1. tetragonal ordered Mg0.5Hg0.5S (P-4m2, tetragonal), -3% axial strain in the [100] direction: revM06 cell volume per atom 24.0 Å3/atom
2. tetragonal Mo2RhNi (P4/mmm, tetragonal): rMS-RPBEl DOS near E_F (about ±0.2 eV) 0.828 states/eV per atom, average Fermi velocity 3.456 10⁵ m/s
3. monoclinic Ge3Sn3Se2Te4 (C2/m, monoclinic): r²SCAN E_f -0.16 eV per atom
4. orthorhombic CaPdAg (Imma, orthorhombic): r²SCAN+rVV10+SOC cell volume per atom 19.8 Å3/atom
5. SnV2O6 (C2/c), on the lattice of SnNb2O6: r²SCAN frequency of the lowest Γ-point optical mode (negative values denote imaginary frequencies) -117.3 cm^-1
6. cubic SnHfF6 (Fm-3m, cubic): PBEsol K_0 56 GPa
7. hexagonal TaNb2C3 (P-6m2, hexagonal): PBEsol E_f -0.22 eV per atom
8. orthorhombic Al3InP3As (Pmm2, orthorhombic): PBEsol frequency of the lowest Γ-point optical mode (negative values denote imaginary frequencies) 72.94 cm^-1, ⟨ε_∞⟩ 9.206, long-wavelength refractive index n_∞ averaged over polarisation directions 3.034
9. monoclinic Na2Li2SnO4 (C2/m, monoclinic), uniaxial ε_[100] = +3%, ε_⊥ = 0: HSE06 calculated E_g 3.74 eV
10. monoclinic Rb2NaTlI4 (P2/m, monoclinic): PBEsol conduction-band effective mass 0.49 m_e
11. rhombohedral ZnGeAs2 (R3m, rhombohedral): r²SCAN DOS near E_F (about ±0.2 eV) 0.126 states/eV per atom, free-carrier plasma energy in the c direction 1.263 eV, directionally averaged resistivity–mean free path product 92.87 10⁻¹⁶ Ω m², basal-plane ρλ 79.57 10⁻¹⁶ Ω m², ρλ figure of merit for c-axis transport 139.5 10⁻¹⁶ Ω m²
12. orthorhombic RbH2I (Pmmn, orthorhombic), at the lattice parameters of CsH2I: PBEsol (remark: without LO-TO splitting) highest optical phonon frequency at Γ 4075 cm^-1
13. tetragonal Ti4FeCd (P4/mmm, tetragonal): r²SCAN lattice constant a 2.954 Å, c 11.09 Å, calculated density 6.173 g/cc, ⟨d_NN⟩ 2.708 Å, average distance between Cd and its 12 nearest neighbours 3.001 Å
14. rhombohedral NaBiS2 (R-3m, rhombohedral), at the lattice parameters of NaBiSe2: DD-r²SCANH+SOC calculated smallest valence-to-conduction band gap at the same k-point 1.976 eV; vs experiment: NaBiS2 (alloy, Fm-3m): band gap 1.4 eV (nanostructure, optical absorption)
15. Sr2FeO2F2 (I4/mmm), -2.4% uniaxial strain along [110]: optB88-vdW calculated E_g 0.00 eV
16. Ag2GeSSe2 (Cmc21): PBEsol DOS near E_F (about ±0.4 eV) 0.110 states/eV per atom, G_VRH 14.85 GPa, polycrystalline Young's modulus (Hill) 40.81 GPa, VRH Poisson's ratio 0.374, speed of sound (longitudinal, polycrystalline) 3.629 km/s, polycrystalline shear wave velocity 1.627 km/s